With revPBE+D3(BJ), we obtain for the LaSH (100) surface (space group P4/nmm, tetragonal) (12.2 Å slab) an ionization potential (IP) of 3.6 eV.
Calculations on the Ag_Ta (q = 0) defect in AgTaO3 (silver tantalate) (space group R-3c, rhombohedral) (40-atom supercell, referenced to the pure elements) with DFT-PBEsol yield an E_form of 11.9 eV.
Calculations on the (010) surface of VPtNi (space group Imm2) (9.1 Å film) with DFT-PBE yield an average nearest-neighbor distance ⟨dNN⟩ of 2.527 Å, a z_max − z_min of the slab's atomic positions of 7.356 Å and a minimum interatomic distance of 2.473 Å.
With PBE+D3(BJ), we obtain for a sheet of Zr2S2SeTe (space group Pm) (2 layers) a cleavage energy Ecl of 0.4 J/m^2.
Calculations on Ga substituting for Si (site 2 of 2) in MgZnSi2O6 (space group R3) (12.5% Ga) with mBJ yield a theoretical max. energy gap near EF of 6.061 eV and a theoretical E_gap (HOMO-LUMO) of 0.000 eV.
With r²SCAN+rVV10, we obtain for the Sb_Pb defect (site 6 of 6) in Pb6SSe3Te2 (space group P3m1, trigonal) (1 out of 18) a substitution energy of 1.8 eV.
Calculations on the CrNb4N5 (001) surface (space group I4/mmm, tetragonal) (11.0 Å slab) with DFT-PBEsol (remark: not the ground state; doubtful) yield a net magnetic moment μ of 0.3 μB per atom.
Calculations on HfSeS (space group Cm, monoclinic) with PBE+D3(BJ) yield a Hill shear modulus of 26.77 GPa, a Young's modulus (Voigt–Reuss–Hill average) of 64.58 GPa, an energy relative to the composition-weighted average of HfSe2 and HfS2 in their P-3m1 forms of 2.289 meV/atom and a Hill-averaged Poisson ratio of 0.206.
Calculations on a neutral Se-on-Sn antisite (next to 2 S and 4 Se) in TiSn3S4Se4 (space group C2/m) (24-atom cell, from the pure elements) with DFT-r2SCAN (remark: doubtful: it includes the strain energy of another functional's geometry) yield an E_form of 1.9 eV.
With DFT (LDA), we obtain for a 2D slab of Sn2HfSSe5 (space group Cm, monoclinic) (1 ML) (remark: doubtful) an ionization potential (IP) of 5.9 eV.
With DFT-PBE, we obtain for the (001) surface of B20 MnSi (space group P213) (6.8 Å film) an E_vac − EF of 4.3 eV.
Calculations on PdPt3SiGe3 (space group I4mm) with DFT-r2SCAN yield a volume per atom of 16 Å^3/atom.
With PBE+D3(BJ), we obtain for a 2D slab of 1T-hafnium disulphide (2L) an average nearest-neighbor distance ⟨dNN⟩ of 2.538 Å, a separation of the outermost nuclei along the surface normal of 8.699 Å and a mean layer spacing of 5.789 Å.
Calculations on Sn2TiS6 (space group C2/m, monoclinic) with DFT (LDA) (remark: without LO-TO splitting) yield a maximum zone-center phonon frequency (no LO-TO splitting) of 350 cm⁻¹.
Calculations on the ordered NiS0.5Se0.5 (11-20) surface (space group P-6m2, hexagonal) (5.4 Å slab) with DFT-PBE yield an average nearest-neighbor distance ⟨dNN⟩ of 2.285 Å, a z_max − z_min of the slab's atomic positions of 3.719 Å and a minimum interatomic distance of 2.249 Å.
Calculations on the V_Mg (q = 0) defect in SnMgAs2 (space group R3m, rhombohedral) (supercell size: 28 atoms) with DFT-PBE yield a D(E) averaged from about 0.4 eV below to about 0.4 eV above EF of 0.287 states/eV per atom.
With DFT-PBEsol, we obtain for Al3Ni4CoSi2 (space group Amm2, orthorhombic) a mass density of 6.362 g/cc, an average nearest-neighbor distance ⟨dNN⟩ of 2.402 Å, a unit-cell edge length a of 2.831 Å, a b lattice parameter of 3.984 Å, a unit-cell parameter c of 19.94 Å and an average distance between Al and its 8 nearest neighbours of 2.467 Å.
With DFT-PBE, we obtain for Ba3CdInSb4 (space group Cm) a theoretical Eg of 0.0 eV.
Calculations on the (11-20) surface of HgZnTe2 (space group R3m) (4.5 Å film) with revPBE yield an ionization potential (IP) of 5.2 eV.
With HSE06@PBE, we obtain for the alpha-lithium metaaluminate (11-20) surface (7.1 Å slab) an electron affinity of 2.1 eV.
With DFT-PBEsol, we obtain for the AlZnIr4B4 (110) surface (space group C2/m, monoclinic) (11.3 Å slab) a surface energy per unit area of 2.7 J/m^2.
With AM05, we obtain for the CuPt-type In0.5Al0.5P (11-20) surface (8.0 Å slab) a theoretical smallest valence-to-conduction band gap at the same k-point of 1.705 eV. Experimentally, In0.5Al0.5P (zincblende random alloy, F-43m) has a smallest direct gap of 2.6 eV (film, low-temperature optical absorption).
Calculations on the V_Sn (q = 0) defect in a sheet of Sn2GeSe6 (supercell size: 27 atoms) with DFT-PBEsol (remark: doubtful) yield an ionization potential (IP) of 5.4 eV.
Calculations on Ge substituting for Si (site 1 of 2) in PtPdSi2 (space group P21/m) (25% Ge) with DFT-r2SCAN yield a D(E) averaged from about 0.4 eV below to about 0.4 eV above EF of 0.248 states/eV per atom.